Calculated properties

Q: What does rSCAN give for intermetallic MoFeIr₂ (space group Pmmm) (remark: not the ground state)?
A: The theoretical VBM–CBM gap is 0.00 eV.

In experiments on HfTiO4 (orthorhombic, Pbcn), the optical gap is 3.42 eV (nanostructure, nanocrystalline sputtered film, allowed indirect transition, optical transmission).
Task: estimate the HSE06 result for HfTiO4 (space group P-421m) (+0.8% biaxial strain in the (001) plane).
Answer: theoretical VBM–CBM gap 3.93 eV

Q: What does HSE06 give for Zr₄AsSe₅ (space group C2/m) (+1.2% (001) biaxial strain)?
A: The theoretical VBM–CBM gap is 0.00 eV.

Task: estimate the HSE06 result for intermetallic Co₃Au₃Ag₂ (space group Pm).
Answer: theoretical VBM–CBM gap 0.00 eV

Q: What does HSE06 give for ZrCoSi (zirconium cobalt silicide) (space group Pnma) (+1.2% (010) biaxial strain)?
A: The theoretical VBM–CBM gap is 0.00 eV.

Experiment gives unstrained Ta2O5 (phase not stated) a band gap of 4.0 eV.
Task: estimate the evGW0@r²SCAN result for B-Ta₂O₅ (space group C2/c) (uniaxial strain ε = +0.75% along [100]).
Answer: theoretical VBM–CBM gap 4.85 eV

Q: What does HSE03 give for intermetallic TaNb₂Mo₂W₆ (space group Cm) (-2% (100) biaxial strain)?
A: The theoretical VBM–CBM gap is 0.00 eV.

In experiments on CuInS2 (I-42d), the band gap is 1.5 eV (optical absorption and thermoreflectance).
Task: estimate the HSE06 result for CuInS2 (space group Aem2).
Answer: theoretical VBM–CBM gap 0.53 eV